DFT results

When CuZn2GaS4 in I-4 is calculated with r2SCAN, the volume is 19.1 Å³/atom. Experimentally, CuZn2GaS4 (I-42m) has a volume of 19.03 Å³/atom (299 K, diffraction).
We ran HSE06 on cubic K2SiF6 in Fm-3m and found that its calculated least direct gap is 10.14 eV. In experiments on it, the optical gap is 9.6 eV (powder, 7.3 K, exciton peak in synchrotron VUV luminescence excitation spectrum).
We ran r2SCAN on YPd2Cd in Fm-3m and found that its density is 9.01 g/cm³, its energy above competing phases is 3 meV/atom, its cohesive energy is 4.10 eV/atom and its states at Fermi level is 0.47 per eV per atom.
When LaRuSi2 in Cmcm is calculated with r2SCAN, the magnetic moment is 0.00 μB/atom.
We ran HSE06+D3 on SnBr2 in P-3m1 and found that its calculated least direct gap is 2.66 eV and its density is 4.67 g/cm³. As measured, SnBr2 (Pnma) has a band gap of 3.4 eV and a density of 4.92 g/cm³.
When CaLaNi2N2 in P-4m2 is calculated with r2SCAN (remark: the magnetic order is undecided), the largest atomic moment is 0.45 μB, the magnetisation is 0.13 T, the size of the spin polarisation at Fermi level is 89 % and the lead of parallel spins over the best other order is 3.4 meV per magnetic atom.
We ran r²SCAN+rVV10 on RbCa2ScO4 in Cmmm and found that its magnetic moment is 0.00 μB/atom.
We ran r²SCAN, for the best-conducting or the mean polarisation on Ca2Mg3Zn in P63/mmc and found that its energy of the lowest plasmon for the best-conducting or the mean polarisation is 10.58 eV.
We ran r2SCAN on La2Cu2Br in P-6m2 and found that its volume is 26.1 Å³/atom.
We ran r2SCAN on K6PdTe2 in P-62m and found that its formation energy is -0.77 eV/atom.
We ran HSE06 on Cu2GeS3 in C2221 and found that its calculated least direct gap is 1.44 eV, its density is 4.39 g/cm³ and its energy above competing phases is 5 meV/atom. Measurements on Cu2GeS3 (Cc) find a band gap of 1.59 eV (exciton photoluminescence). Measurements on Cu2GeS3 (diamond type) find a density of 4.39 g/cm³ (calculated from lattice constant).
We ran r2SCAN on Ti2ReC in P4/mmm and found that its formation energy is -0.55 eV/atom.
We ran r²SCAN, for the best-conducting or the mean polarisation on LiSnSb2 in R-3m and found that its energy of the lowest plasmon for the best-conducting or the mean polarisation is 14.69 eV.
We ran r²SCAN, for the best-conducting or the mean polarisation on PdSb2 in Pnnm and found that its energy of the lowest plasmon for the best-conducting or the mean polarisation is 16.32 eV.
When α-NaFeO2-type SrHfN2 is calculated with HSE06 with spin-orbit coupling, the excess of the least direct gap over the band gap by HSE06 with spin-orbit coupling is 0.64 eV and the narrowing of HSE06's band gap by spin-orbit coupling is 0.06 eV.
When YbZn5 in P6/mmm is calculated with PBEsol, the formation energy is -0.26 eV/atom.